First-principles data

crystal	symmetry	case	theory	remark	calculated band gap E$_g$ [eV]	measured
RbKHgSb	F-43m	-	HSE06 hybrid DFT	-	0.00	-
HfCuSiP	P4/nmm	-	DFT-LDA	-	0.00	-
barium metaniobate	Pmma	+1.6% (010) biaxial strain, out-of-plane dimension fixed	TPSSh	-	2.71	unstrained BaNb2O6 (C2221): band gap 3.84 eV (powder, diffuse reflectance)
ordered Sn$_{0.5}$Si$_{0.5}$O$_2$	Cmmm	-	DFT-LDA	-	2.49	-
C12H12S4	P21/c	at 0.5 GPa	rev-vdW-DF2	-	1.32	-
CaCuZnGe$_2$	I$\bar{4}$m2	-	HSE06 hybrid DFT	-	0.00	-
HfPt$_2$Ni	I4/mmm	-	HISS	-	0.00	-
CrRuP	Pnma	at 2.5 GPa	LMBJ	-	0.32	-
C$_{13}$H$_{16}$Ru	P2$_1$2$_1$2$_1$	-	HSE06+D3	-	4.24	-
RuRhCo	P3m1	-	PBEsol+DMFT	-	0.00	-
orthorhombic MnAl$_6$	-	[001] axis strained uniaxially by -0.75%	DFT-LDA	-	0.00	unstrained MnAl6 (Cmcm): band gap 0 eV (metallic, no gap)
NaBaAgHfS$_4$	P$\bar{4}$2$_1$m	-	TASK	-	3.09	-
Fe$_9$Al$_3$O$_2$	P$\bar{3}$m1	-	HSE06 hybrid DFT	-	0.00	-
MgMnSTe	P4/mmm	-	rVV10+SOC	not the ground state	0.00	-
GeBr3	R-3	on the lattice of GeI3	mTASK	-	4.01	-
Pd$_5$PbSb	P4/mmm	-	r2SCAN meta-GGA	-	0.00	-
NbRu4Al3	Cmmm	+0.8% biaxial strain in the (100) plane	rMS-RPBEl	-	0.00	-
PbB2HfO6	R-3	-	r2SCAN meta-GGA	-	4.70	-
CaLa2Ni4Ga2	C2/m	-	DFT (PBEsol)	-	0.00	-
ramsdellite TiO2	Pnma	+1.2% uniaxial strain along [001]	HSE06 hybrid DFT	-	4.13	unstrained TiO2 (anatase, I41/amd): band gap 3.2 eV (bulk value)
CoPt$_4$Ge$_3$	I4/mmm	using the CoPt$_4$Cu$_3$ cell parameters	HSE06 hybrid DFT	-	0.00	-
CaInAlSe$_4$	I$\bar{4}$	-	CAM-B3LYP	-	5.90	-
YAlC	Cmcm	-	HSE06 hybrid DFT	-	0.00	-
In$_2$AlSbAs$_2$	Imm2	-	HSE06 hybrid DFT	-	0.60	-